Computed values

| Formula | Space group | System | Theory | Remark | Highest Γ-point phonon frequency [cm^-1] | measured |
|---|---|---|---|---|---|---|
| IrKS2 | R3m, no. 160 | - | GGA-PBEsol | without LO-TO splitting | 344 | - |
| Ga2MgGeN4 | I-42m, no. 121 | uniaxial [001] strain of -1.5% | BEEF-vdW | without LO-TO splitting | 680 | - |
| wurtzite cadmium(II) telluride | P6_3mc, no. 186 | - | PET-MAD-S 1.6 (machine-learned potential) | without LO-TO splitting | 142 | CdTe (F-43m): highest zone-centre phonon 141 cm⁻¹ (Raman scattering) |
| Zr5Ru3 | P4/mmm | on the lattice of Ti5Ru3 | MACE-MPA-0 (machine-learned potential) | without LO-TO splitting | 300 | - |
| ordered Mg0.5Hg0.5Te | Pmn2_1, no. 31 | 4 GPa | PET-MAD-S 1.6 (machine-learned potential) | without LO-TO splitting | 299 | - |
| CaH2CdO2Cl2 | P3m1, no. 156 | - | GGA-PBEsol | without LO-TO splitting | 3598 | - |
| PtCoMoTa | Pmmm, no. 47 | - | PET-OMat-S (machine-learned potential) | without LO-TO splitting | 229 | - |
| Ba3OS2 | P-3m1, no. 164 | - | GGA-PBEsol | without LO-TO splitting | 295 | - |
| Pb3Ca2O8 | C2/m, no. 12 | - | GGA-PBEsol | without LO-TO splitting | 541 | - |
| RbCsTe | P4/nmm, no. 129 | under biaxial strain of -1.5% in the (001) plane | GGA-PBEsol | without LO-TO splitting | 84 | - |
| GaAlIn2Sb4 | Cm | - | GGA-PBEsol | without LO-TO splitting | 304 | - |
| α-PbO2-type germanium(IV) oxide | - | under biaxial strain of -0.75% in the (001) plane | GGA-PBEsol | without LO-TO splitting | 798 | unstrained GeO2 (rutile-type, P42/mnm): highest zone-centre phonon 873 cm⁻¹ (300 K, micro-Raman spectroscopy) |